Calculated properties

Formula; Space group; System; experimental value; Method; Remark; Result
CsAlAs2S5; P1; -; -; r²SCAN; -; volume 28 Å^3/atom
Sr16AuZr7O32; P-1; -; -; r2SCAN0; -; energy relative to the most stable decomposition products 44 meV per atom
ZrNi8InGa6; P4/mmm; (114) surface; -; r²SCAN; on (114), C next to Zr, H to Ni and Zr; "activation barrier E_a for dissociative adsorption of CH4(g) calculated with the r2SCAN functional 0.55 eV; CH4 dissociation barrier relative to the adsorbed molecule at the r2SCAN level 0.86 eV; energy of the CH4 dissociation transition state with the r2SCAN functional 0.55 eV; r2SCAN energy of CH4 fragments coadsorbed on neighboring sites -0.16 eV"
Sr9O8S; P-3m1; -; -; r²SCAN; -; magnetic moment 0.0 μB per atom
kesterite Cu2ZnGeS4; I-4; -; -; r2SCANh; -; volume 19 Å^3/atom
PbSnF4; P4/mmm; -; -; r²SCAN; -; high-frequency dielectric constant ε_∞ (r2SCAN) 3.42
CaPt3Al2; P6/mmm; -; -; r²SCAN; -; "shear elastic modulus 81 GPa; Young's modulus of elasticity 206 GPa"
Ba3Nb2VO9; P-3m1; -; -; r²SCAN; -; "largest local moment 1.86 μ_B; spontaneous magnetization 0.00 T; energetic preference for ferromagnetism over the lowest-lying alternative ordering -96 meV per magnetic atom"
Ba3LaB24; Im-3m; -; -; r²SCAN; -; heat of formation -0.5 eV/atom
NaInSn2Se2S4; C2/m; -; -; r2SCAN+rVV10; -; volume 25 Å^3/atom
Sc2CoGe6; Cmce; (001) surface; -; BEEF-vdW, on RPBE's structures; -; "E_ads(C) from BEEF-vdW 3.81 eV; adsorption energy ΔE_ads of CH3 calculated with the BEEF-vdW functional 0.38 eV; ΔΔE_ads(C − CH3) from DFT with BEEF-vdW 3.44 eV"
Li11Mg2Ga5Al6O24; C2/m; -; -; r²SCAN; -; "mass density 4.17 g cm⁻³; energy relative to the most stable decomposition products 29 meV per atom; cohesive energy 5.22 eV/atom"
MnRu2Ga3; P4/mmm; -; -; r²SCAN; -; "mass density 9.36 g cm⁻³; energy relative to the most stable decomposition products 61 meV per atom; cohesive energy 4.38 eV/atom; DOS(E_F) 0.27 per eV per atom"
CrTi23O48; P1; -; -; r2SCAN+U; the magnetic order is undecided; magnetic moment 0.0 μB per atom
Sr2Sc2O5 (100); C2/m; -; -; r²SCAN; -; surface formation energy 0.8 J m-2
TaMo4Ga; Cmmm; -; -; r²SCAN; -; "shear elastic modulus 77 GPa; Young's modulus of elasticity 208 GPa"
BiCu15CdZn8Ge7S32; P1; -; -; r2SCANh; -; energy relative to the most stable decomposition products 24 meV per atom
Pa2CuAu3; Fmmm; -; -; GGA-PBEsol; -; "mass density 16.14 g cm⁻³; energy relative to the most stable decomposition products 8 meV per atom; DOS(E_F) 0.89 per eV per atom"
Ge5O8; P21/c; -; -; r2SCAN, with faces that a learned potential relaxed and DFT didn't; -; formation energy of a 5 nm nanoparticle from MLIP-relaxed slabs (no DFT relaxation) -1.586 eV/atom
MgAl2S4; P4122; -; -; r2SCAN+rVV10; -; magnetic moment 0.0 μB per atom
Rb3GdSc2O6; I-42d; -; -; HSE; -; volume 20 Å^3/atom
Gd2O3; P63mc; -; Gd2O3 (Ia-3): volume = 15.70 Å³/atom (diffraction); r²SCAN; -; volume 14 Å^3/atom
W2ReGa; P4/nmm; -; -; r²SCAN; -; "shear elastic modulus 158 GPa; Young's modulus of elasticity 398 GPa"
CsSi; I41/acd; -; -; r2SCAN+rVV10; -; "mass density 3.66 g cm⁻³; energy relative to the most stable decomposition products 5 meV per atom; cohesive energy 2.99 eV/atom"
Cs2Ag2TiTe4; P42/mcm; -; -; r2SCAN+rVV10; -; "shear elastic modulus 12 GPa; Young's modulus of elasticity 31 GPa"
RuOsSi3; Pbcn; -; -; r²SCAN; -; "mass density 9.00 g cm⁻³; energy relative to the most stable decomposition products 5 meV per atom; cohesive energy 6.21 eV/atom"
Y5Zr3N8; R-3m; -; -; r2SCAN+rVV10; -; heat of formation -2.1 eV/atom
BiSnI5; C2/m; -; -; r2SCAN+rVV10; -; "mass density 5.40 g cm⁻³; energy relative to the most stable decomposition products 9 meV per atom; cohesive energy 2.41 eV/atom"
ThAl2; I41/amd; -; ThAl2 (P6/mmm): volume = 23.13 Å³/atom (diffraction); r²SCAN; -; volume 24 Å^3/atom
TiIn31P32 (100); P-43m; -; -; r2SCAN+rVV10; may be polar; surface formation energy 1.3 J m-2
Ag4GaTa3O12; R-3; -; -; r²SCAN; -; heat of formation -1.9 eV/atom
MgNiIr; Cmcm; -; -; GGA-PBEsol; -; magnetic moment 0.0 μB per atom